bismuth selenoiodide (No. 62)
functional: HSE06
remark: it relaxed far from the starting structure
unit-cell edge length a: 8.789 Å
lattice constant b: 4.227 Å
lattice parameter c: 11.794 Å
measured: a = 8.707, b = 4.22, c = 10.584 Å (on the paper's own axes)

iridium(IV) sulfide (No. 62)
functional: SCAN
unit-cell edge length a: 19.866 Å
lattice constant b: 3.567 Å
lattice parameter c: 5.632 Å
measured: a = 19.791, b = 3.567, c = 5.624 Å (diffraction, on the paper's own axes)

AsK<sub>3</sub>Se<sub>11</sub>Ta<sub>2</sub> (No. 9)
functional: vdW-DF2
unit-cell edge length a: 15.522 Å
lattice constant b: 13.421 Å
lattice parameter c: 10.345 Å
interaxial angle β: 101.01 degrees

NbF5 (C2/m)
functional: SCAN
unit-cell edge length a: 9.488 Å
lattice constant b: 14.319 Å
lattice parameter c: 4.971 Å
interaxial angle β: 98.13 degrees
measured: a = 9.486, b = 14.297, c = 4.989 Å (single crystal, 100 K, single-crystal XRD, on the paper's own axes)

cubic Laves phase HoPt<sub>2</sub>
functional: HSE06+D3
unit-cell edge length a: 7.495 Å
measured: a = 7.586 Å (diffraction)

hcp osmium
functional: PBEsol
unit-cell edge length a: 2.729 Å
lattice parameter c: 4.309 Å
measured: a = 2.74 Å (hexagonal)

L12 In<sub>3</sub>Tm
functional: r2SCAN+rVV10
unit-cell edge length a: 4.546 Å
measured: a = 4.455 Å (diffraction)

yttrium aluminum garnet (Y<sub>3</sub>Al<sub>5</sub>O<sub>12</sub>)
functional: r2SCANh
unit-cell edge length a: 11.984 Å
measured: a = 12.002 Å (garnet)

I<sub>6</sub>TeTl<sub>2</sub> (No. 14)
functional: AM05
unit-cell edge length a: 7.808 Å
lattice constant b: 8.799 Å
lattice parameter c: 13.467 Å
interaxial angle β: 124.55 degrees
measured: a = 7.765, b = 8.174, c = 13.756 Å (X-ray powder diffraction, on the paper's own axes)

GdPt (No. 62)
functional: BEEF-vdW
unit-cell edge length a: 7.216 Å
lattice constant b: 4.577 Å
lattice parameter c: 5.696 Å
measured: a = 7.164, b = 4.458, c = 5.574 Å (diffraction, on the paper's own axes)

Cd<sub>2</sub>Sb<sub>2</sub>Sr (No. 164)
functional: RPBE
unit-cell edge length a: 4.856 Å
lattice parameter c: 8.027 Å
measured: a = 4.709, c = 7.822 Å (diffraction)

KP<sub>3</sub>Si<sub>2</sub> (No. 15)
functional: revTPSS
unit-cell edge length a: 10.156 Å
lattice constant b: 10.154 Å
lattice parameter c: 21.220 Å
interaxial angle β: 96.87 degrees